Computed values

[RPBE] O3-lithium cobalt oxide, +0.75% isotropic strain within the (0001) plane (remark: without LO-TO splitting): top optical phonon = 551 cm⁻¹ [measured: unstrained LiCoO2 (rhombohedral layered, R-3m): highest zone-centre phonon = 595 cm⁻¹ (Raman spectroscopy)]
[DFT (PBEsol)] MgAgAs-type LuNiSb: shear modulus (Hill average) = 67.32 GPa, Young's modulus (Hill average) = 167.1 GPa, elastic constant C11 = 211.8 GPa, elastic constant C12 = 55.20 GPa, elastic constant C44 = 60.87 GPa
[DFT (LDA)] BaGaHSn in P3m1 (remark: doubtful: it includes the strain energy of another functional's geometry): energy of formation = -0.61 eV per atom
[PET-MAD-S 1.6 (machine-learned potential)] zinc-blende indium phosphide, [111] axis strained uniaxially by -1.5%: energy relative to the unstrained cell = 1.764 meV/atom, uniaxial stress, positive in tension = -1.490 GPa
[HSE03] ordered Sn0.5Si0.5O2 in Cmmm: calculated smallest direct gap = 3.693 eV
[DFT (r2SCAN)] ordered WGe0.5Si1.5 in P4mm: energy of formation = -0.18 eV per atom
[HSE06@PBE] sphalerite-type cadmium selenide: calculated band gap = 1.37 eV [measured: band gap = 1.7 eV (sphalerite, 300 K, direct)]
[DFT (PBEsol)] AlIn2P2Sb in P3m1 (remark: without LO-TO splitting): top optical phonon = 407 cm⁻¹
[PBE+D3] 1T-tin disulfide, +1.6% isotropic strain within the (0001) plane: volume = 23.9 Å³ per atom
[DFT (PBE)] α-germanium telluride, (0001) plane strained biaxially by +2.4%, remaining dimensions unchanged: energy relative to the unstrained cell = 9.409 meV/atom, mean in-plane stress, positive in tension = 2.292 GPa
[PBE0] C2SiTi in P3m1: calculated smallest direct gap = 2.319 eV
[LDA (VWN)] C2SiZr in P3m1 (remark: doubtful): mean electron mass = 0.24 electron masses
[DFT (PBEsol)] Cu3ScGa2O6 in C2/m: mean distance from Ga to its 6 nearest neighbours = 2.000 Å, mean distance from Sc to its 6 nearest neighbours = 2.108 Å
[DFT (PBEsol)] Al2Ta3Ti3 in R32: volume = 16.6 Å³ per atom
[DFT (PBE)] rock-salt strontium sulfide in Fm-3m, at p = 4 GPa: volume = 26.0 Å³ per atom [measured: SrS (Fm-3m) at ambient pressure: volume = 27.27 Å³/atom (diffraction)]
[DFT (r2SCAN)] AlC2V in R-3m: resistivity times mean free path, ρλ (in the basal plane) = 12.91 10⁻¹⁶ Ω m², resistivity times mean free path, ρλ (along c) = 17.60 10⁻¹⁶ Ω m²
[PET-OMAD-S (machine-learned potential)] ScYAlN3 in P3m1: bulk modulus = 196 GPa
[PBE+D4] scheelite-type NaO4I in I41/a: volume = 14.6 Å³ per atom [measured: volume = 14.18 Å³/atom (diffraction)]
[DFT (LDA)] In3La in Pm-3m, [110] axis strained uniaxially by +1.5%: density of states within about 0.2 eV of the Fermi level = 0.499 states/eV per atom
[MACE-MPA-0 (machine-learned potential)] Mo2N3Ta in P-62m: energy of formation = -0.57 eV per atom
[r2SCAN+D4] AlAsB2P2 in I-4m2, [001] axis strained uniaxially by +1%: calculated smallest direct gap = 0.969 eV
[DFT (r2SCAN)] AlCuPt in P3m1: resistivity at 300 K = 8.7 μΩ cm
[GLLB-SC] alpha-quartz SiO2 in P3121: calculated band gap = 9.79 eV [measured: band gap = 8.9 eV (α-quartz)]
[PET-MAD-S 1.6+D3(BJ) (machine-learned potential)] Be8SeS7 in F-43m: volume = 14.5 Å³ per atom